With optB88-vdW, we obtain for Pt3Se4Te2 (space group C2/m, No. 12) (at 1.5 GPa) a volume of 23.0 Å³ per atom.

Calculations on Cd5SeTe4 (space group R3m, No. 160) (-0.8% (0001) biaxial strain) with MACE-MPA-0 (machine-learned potential) yield a volume of 35.1 Å³ per atom.

With PET-OMAD-S (machine-learned potential), we obtain for SnTiN2 (space group R-3m, No. 166) a volume of 12.1 Å³ per atom.

Calculations on NaLi5P2 (space group P3m1, No. 156) with PET-OMAD-S (machine-learned potential) yield a volume of 15.9 Å³ per atom.

With SevenNet-0+D3(BJ) (machine-learned potential), we obtain for tin nitride (Sn3N4) (space group I-43d, No. 220) a volume of 15.1 Å³ per atom.

Calculations on ZnSiO3 (space group R32) (+1% biaxial strain in the (0001) plane) with rigid-ion Morse (force field) yield a volume of 9.1 Å³ per atom. When unstrained ZnSiO3 (C2/c) is measured, the volume is 11.05 Å³/atom (diffraction).

With PET-OMat-S+D3(BJ) (machine-learned potential), we obtain for GeSi2O6 (space group C222, No. 21) (at 2 GPa) a volume of 14.4 Å³ per atom.

With PET-OMat-S+D3(BJ) (machine-learned potential), we obtain for tetradymite-type Sb2SeTe2 a volume of 30.0 Å³ per atom. In experiments on it, the volume is 30.32 Å³/atom (302 K, diffraction).

Calculations on SnReSe4 (space group P2/m, No. 10) with rev-vdW-DF2 (remark: doubtful: the run may have ended in a false, metastable or unconverged electronic or spin state) yield a volume of 23.2 Å³ per atom.

Calculations on ReAg2Cl6 (space group R-3) (-1.6% biaxial strain in the (0001) plane) with rev-vdW-DF2 yield a volume of 22.4 Å³ per atom. As measured, unstrained ReAg2Cl6 (R-3) has a volume of 23.19 Å³/atom (293 K, diffraction).

Calculations on cubic perovskite lead titanate (initial space group: Pm-3m) with SCAN yield a volume of 12.1 Å³ per atom. In the lab, PbTiO3 (P4mm) shows a volume of 12.66 Å³/atom (90 K, diffraction).

Calculations on LiMg2Zn (space group Fm-3m) with r2SCAN yield a volume of 17.7 Å³ per atom.

Calculations on B19 TiPd (under uniaxial strain of +3% in the [010] direction) with PET-MAD-S 1.6 (machine-learned potential) yield a volume of 15.6 Å³ per atom. When unstrained TiPd (Pm-3m) is measured, the volume is 16.08 Å³/atom (diffraction).

Calculations on Sr2PtO2S2 (space group Imm2) with PBE yield a volume of 19.2 Å³ per atom.

Calculations on Al4AsSb3 (space group I-42m, No. 121) with PBEsol yield a volume of 27.6 Å³ per atom.

With LAK, we obtain for zirconium nitride (ZrN) (space group P-6m2, No. 187) a volume of 12.7 Å³ per atom. Experiment gives ZrN (Fm-3m) a volume of 11.99 Å³/atom (diffraction).

With MACE-MPA-0 (machine-learned potential), we obtain for HfSi3O8 (space group P3m1, No. 156) a volume of 20.0 Å³ per atom.

Calculations on W3MoO12 (space group P4mm) (-1.5% biaxial strain in the (001) plane) with PBEsol yield a volume of 13.7 Å³ per atom.

Calculations on AlB3As4 (space group P-6m2, No. 187) with PBE+D3(BJ) yield a volume of 19.8 Å³ per atom.

Calculations on graphite (carbon) (space group P6_3/mmc, No. 194) (-0.8% (0001) biaxial strain) with rev-vdW-DF2 yield a volume of 8.6 Å³ per atom. Experiment gives unstrained C (P63/mmc) a volume of 8.82 Å³/atom (diffraction).

Calculations on sodium gallate (NaGaO2) (space group Pna2_1, No. 33) with SevenNet-0+D3(BJ) (machine-learned potential) yield a volume of 13.3 Å³ per atom. As measured, it has a volume of 13.12 Å³/atom (diffraction).

With PET-OMAD-S (machine-learned potential), we obtain for Sn4SSe3 (space group Pmmm) a volume of 25.7 Å³ per atom.

Calculations on PbCdSeTe (space group R3m, No. 160) (at 4.5 GPa) with MACE-MPA-0 (machine-learned potential) yield a volume of 27.0 Å³ per atom.

Calculations on LaGa3 (space group Pm-3m, No. 221) with MACE-MPA-0 (machine-learned potential) yield a volume of 22.3 Å³ per atom.

Calculations on Ta3WNbC5 (space group Imm2, No. 44) with PBEsol yield a volume of 10.8 Å³ per atom.

Calculations on TiO2 (space group P3221) with PBE yield a volume of 20.2 Å³ per atom. In experiments on TiO2 (P42/mnm), the volume is 10.41 Å³/atom (diffraction).

Calculations on Pb2AlNbO6 (space group P4/mmm, No. 123) (+1% (001) biaxial strain) with PBE yield a volume of 12.7 Å³ per atom.

Calculations on Sr2PdZnSi6 (space group Cm, No. 8) (at 20 GPa) with revPBE yield a volume of 16.3 Å³ per atom.

Calculations on CuGaW2O8 (space group P2, No. 3) (under uniaxial strain of -3.6% in the [001] direction) with PBEsol yield a volume of 10.5 Å³ per atom.

With r2SCAN, we obtain for Ba2SnPbO6 (space group I4/mmm) a volume of 15.0 Å³ per atom.

Calculations on MgZnO2 (space group P3m1, No. 156) with rSCAN yield a volume of 11.8 Å³ per atom.

Calculations on NbW2MoSi8 (space group Cmmm, No. 65) (+3% (100) biaxial strain) with r2SCAN yield a volume of 14.4 Å³ per atom.